DFT results

At the GGA-PBEsol level, SrPbHf2O6 (Imm2) shows a formation energy per atom of -3.00 eV/atom.
According to PET-OMat-S (machine-learned potential), ordered Mg0.8Zn0.2O (I4/mmm) has a lowest Γ-point phonon frequency excluding acoustic modes (imaginary reported as negative) of 127.8 cm⁻¹, a direction-averaged lattice contribution to the thermal conductivity at 300 K of 14.61 W/mK, a lattice thermal conductivity perpendicular to the c axis at 300 K of 16.62 W/mK and a mean phonon thermal conductivity κ_ph at 300 K, excluding phonon-isotope scattering of 15.11 W/mK.
At the HISS level, Cs4RbCuO2Te (P4/mmm) (remark: without LO-TO splitting) shows a highest phonon wavenumber at q = 0 (without LO–TO splitting) of 622 cm⁻¹.
According to GGA-PBEsol, BaMn2Bi2 (I4/mmm) has a total magnetic moment per atom of 0.00 Bohr magnetons per atom.
At the DFT-LDA level, Sc3AgGa5 (P-62m) shows a formation energy per atom of -0.61 eV/atom.
According to r²SCAN, TlLiZn3O4 (Cm) has a formation energy per atom of -1.47 eV/atom.
At the r²SCAN level, ordered Cd0.75Hg0.25Se0.75Te0.25 (P3m1) shows a volumetric mass density of 6.141 g/cm³, an average distance from each atom to its closest neighbor of 2.686 Å, a unit-cell edge length a of 4.421 Å, a lattice parameter c of 14.42 Å and a mean Hg-site bond distance (CN = 4) of 2.759 Å.
At the HSE level, ZrAgCuSn (F-43m) (lattice fixed to that of ZrRhCuSn) shows a DOS within ~0.2 eV of E_F of 0.352 states/eV per atom and a mean Fermi velocity ⟨v_F⟩ of 5.386 10⁵ m/s.
In the lab, unstrained AlAs (F-43m) shows a smallest direct gap of 3.13 eV (Gamma-Gamma). According to HSE, zinc-blende AlAs (F-43m) (-0.5% biaxial strain in the (111) plane) has a calculated minimum direct energy gap of 2.929 eV.
According to HSE, Cs5H3F2 (C2/m) (under biaxial strain of +2.4% in the (001) plane, other dimensions fixed) has a calculated minimum direct energy gap of 3.902 eV.
Measurements on unstrained Pd3Sn (Pm-3m) find a volume of 15.61 Å³/atom (diffraction). At the HSE level, L12 Pd3Sn (Pm-3m) ((111) biaxial strain, ε = +1.5%) shows a volume per atom of 16.3 A^3/atom.
According to PET-OMAD-S (machine-learned potential), ordered Ca0.25Sr0.75S (P4/mmm) (remark: without LO-TO splitting) has a highest phonon wavenumber at q = 0 (without LO–TO splitting) of 276 cm⁻¹.
According to EAM (force field), WPtAg (P4/nmm) (+1.2% biaxial strain in the (001) plane) has an energy difference ΔE with respect to the unstrained lattice of 0.958 meV/atom and a ⟨σ_∥⟩ (tension positive) of 0.712 GPa.
According to GGA-PBEsol, Ta2Zr2Ru (I4/mmm) has a DOS within ~0.2 eV of E_F of 1.017 states/eV per atom, a Voigt–Reuss–Hill shear modulus of 42.65 GPa, a Young's modulus E in the Hill approximation of 115.1 GPa, a single-crystal elastic constant C11 of 261.2 GPa, a single-crystal elastic constant C12 of 119.0 GPa and a single-crystal elastic constant C13 of 130.9 GPa.
In experiments on unstrained ZnTiO3 (R-3), the band gap is 3.1 eV. According to HSE, LiNbO3-type zinc metatitanate (R3c) ((0001) biaxial strain, ε = -3%) has a calculated minimum direct energy gap of 4.540 eV.
At the r²SCAN level, rocksalt radium selenide (remark: without LO-TO splitting) shows a highest phonon wavenumber at q = 0 (without LO–TO splitting) of 94 cm⁻¹.
At the GGA-PBEsol level, Pd2AuIn (P4/mmm) shows a Debye temperature (elastic) of 284.5 K.
At the HSE level, MgCu4Tl (F-43m) (remark: without LO-TO splitting) shows a highest phonon wavenumber at q = 0 (without LO–TO splitting) of 273 cm⁻¹.
At the GGA-PBEsol level, Cd3Mg2S5 (I-4m2) (remark: without LO-TO splitting) shows a highest phonon wavenumber at q = 0 (without LO–TO splitting) of 379 cm⁻¹.
At the r2SCAN+D3(BJ) level, NbHfS4 (P-6m2) (remark: without LO-TO splitting) shows a highest phonon wavenumber at q = 0 (without LO–TO splitting) of 391 cm⁻¹.
According to GGA-PBEsol, AgIn (C2/m) has a volume per atom of 20.2 A^3/atom.
Measurements on In0.25Ga0.75N (alloy, wurtzite, P63mc) find a band gap of 2.71 eV (film, spectroscopic ellipsometry). At the r²SCAN level, ordered In0.25Ga0.75N (Amm2) ((001) biaxial strain, ε = +1%) shows a calculated minimum direct energy gap of 1.136 eV.
According to GGA-PBEsol, RbBaSrO6Cl (R3m) has a lowest Γ-point phonon frequency excluding acoustic modes (imaginary reported as negative) of 111.8 cm⁻¹.
At the GGA-PBEsol level, Na5H4F (C2/m) shows a m_e* of 0.54 mₑ.